DFT results

Task: estimate the DFT (PBEsol) result for PrPtGa3 in I-4m2.
Answer: atomic volume 18.4 Å3/atom

Q: What does DFT (PBEsol) give for chalcopyrite silver gallium selenide?
A: The atomic volume is 24.3 Å3/atom.
Experiment gives it a volume of 24.42 Å³/atom (diffraction).

Task: estimate the AM05 result for ZrTi4N5 in Immm (at 6 gigapascals).
Answer: atomic volume 9.7 Å3/atom

Task: estimate the DFT (PBE) result for Mg2Cd2TeSe3 in R3m.
Answer: atomic volume 30.7 Å3/atom

Q: What does PBE+D3(BJ) give for NbSnS2Se2 in P2/m?
A: The atomic volume is 22.5 Å3/atom.

Q: What does DFT (PBE) give for Mg7ZnO8 in P2/m (at 1.5 GPa)?
A: The atomic volume is 9.6 Å3/atom.

Task: estimate the DFT (PBEsol) result for cubic perovskite potassium lead tribromide.
Answer: atomic volume 40.2 Å3/atom

Task: estimate the RPBE result for MgZnO2 in P3m1 (-1% axial strain in the [1-100] direction).
Answer: atomic volume 12.6 Å3/atom

Task: estimate the optB88-vdW result for C15 ZrV2 in Fd-3m.
Answer: atomic volume 16.6 Å3/atom
In experiments on it, the volume is 17.15 Å³/atom (diffraction).

Task: estimate the Stillinger-Weber (force field) result for Cd4SSe2Te in Pm (-1% biaxial strain in the (001) plane).
Answer: atomic volume 28.0 Å3/atom

Q: What does DFT (PBEsol) give for delafossite LuAgO2 in R-3m (+1% axial strain in the [11-20] direction)?
A: The atomic volume is 15.5 Å3/atom.

Task: estimate the DFT (PBEsol) result for Li2AuGe in F-43m (-0.8% axial strain in the [001] direction).
Answer: atomic volume 14.5 Å3/atom
Experiment gives unstrained Li2AuGe (F-43m) a volume of 14.68 Å³/atom (diffraction).

Task: estimate the PET-OMat-S (machine-learned potential) result for Ga3AlO6 in Cm.
Answer: atomic volume 10.7 Å3/atom

Task: estimate the DFT (PBE) result for sodium thioarsenate in P-42_1c ((100) plane strained biaxially by -1.2%).
Answer: atomic volume 22.3 Å3/atom

Q: What does DFT (PBE) give for LuNbO4 in Cmmm (at 1.5 GPa)?
A: The atomic volume is 13.0 Å3/atom.

Task: estimate the PET-MAD-S 1.6 (machine-learned potential) result for TaNb3P4 in Pmm2.
Answer: atomic volume 16.4 Å3/atom

Q: What does EAM (force field) give for Fe2Co3Ni3 in Fmmm?
A: The atomic volume is 11.2 Å3/atom.

Task: estimate the DFT-LDA result for Ta3VSe10 in Pm.
Answer: atomic volume 26.2 Å3/atom

Task: estimate the DFT (PBEsol) result for BST50 in Fm-3m ((111) plane strained biaxially by -3%).
Answer: atomic volume 11.8 Å3/atom

Q: What does r2SCAN meta-GGA give for TiOHCl in Pmm2 ((001) plane strained biaxially by +1.6%) (remark: doubtful)?
A: The atomic volume is 13.4 Å3/atom.

Q: What does PET-OMat-S (machine-learned potential) give for SnCdGe2Sb4 in Cm?
A: The atomic volume is 32.6 Å3/atom.

Task: estimate the WC result for tungsten triselenide in Pm-3m.
Answer: atomic volume 29.4 Å3/atom

Task: estimate the MACE-MPA-0 (machine-learned potential) result for NbWAl10 in P312.
Answer: atomic volume 15.4 Å3/atom

Task: estimate the EAM (force field) result for Fe2PtNi9 in Cmmm.
Answer: atomic volume 11.1 Å3/atom